InAl₂AsBi₂ (space group Cm) was studied in DFT (r2SCAN), where its V/N equals 30.5 Å³ per atom. When In (I4/mmm) is measured, the volume is 25.49 Å³/atom (diffraction). bct indium was studied in DFT (PBEsol), where its V/N equals 25.3 Å³ per atom. Experimentally, Hf (P63/mmc) has a volume of 22.38 Å³/atom (diffraction). Within revPBE, hcp hafnium (space group P6₃/mmc) is found to have a V/N of 23.0 Å³ per atom. Within DFT (PBEsol), Cs₂NaCoF₆ (space group Fm3̄m) (uniaxially strained by -0.5% along [111]) is found to have a V/N of 16.2 Å³ per atom. In experiments on unstrained AlSb (F-43m), the volume is 28.86 Å³/atom (diffraction). AlSb (aluminum antimonide) ((001)-plane biaxial strain: -4.5%) was studied in SevenNet-l3i5+D3(BJ) (machine-learned potential), where its V/N equals 28.3 Å³ per atom. Experiment gives BN (P63/mmc) at ambient pressure a volume of 9.04 Å³/atom (diffraction). h-BN (space group P63/mmc) (at 4 GPa) was studied in rev-vdW-DF2, where its V/N equals 8.2 Å³ per atom. Experimentally, NaPN2 (I-42d) has a volume of 10.78 Å³/atom (diffraction). chalcopyrite-type NaPN₂ was studied in DFT (PBE), where its V/N equals 11.2 Å³ per atom. InAlSb₂ (space group P4̄m2) was studied in SCAN, where its V/N equals 31.8 Å³ per atom. Pb2SbNbO6 (space group Pmm2) was studied in DFT (PBEsol), where its V/N equals 16.0 Å³ per atom. Within DFT (PBEsol), Au₃AgSb (space group P2/m) is found to have a V/N of 20.2 Å³ per atom. Experiment gives Fe (Im-3m) a volume of 11.84 Å³/atom (diffraction). Fe (iron) (space group I4/mmm) was studied in WC, where its V/N equals 10.4 Å³ per atom. InSbTe₃ (space group R3m) was studied in PBE+D3(BJ), where its V/N equals 30.8 Å³ per atom. HfSn₂SiO₈ (space group Cmmm) ((001)-plane biaxial strain: +1.5%) was studied in MACE-MPA-0 (machine-learned potential), where its V/N equals 11.6 Å³ per atom. ZrTi₂N₃ (space group I4/mmm) ((001)-plane biaxial strain: +2%) was studied in DFT (LDA), where its V/N equals 10.4 Å³ per atom. Al₃B₅N₈ (space group P3m1) was studied in PBE+D3(BJ), where its V/N equals 10.0 Å³ per atom. InGa₂AlO₆ (space group Cm) ((001)-plane biaxial strain: -0.8%) was studied in DFT (PBE), where its V/N equals 11.6 Å³ per atom.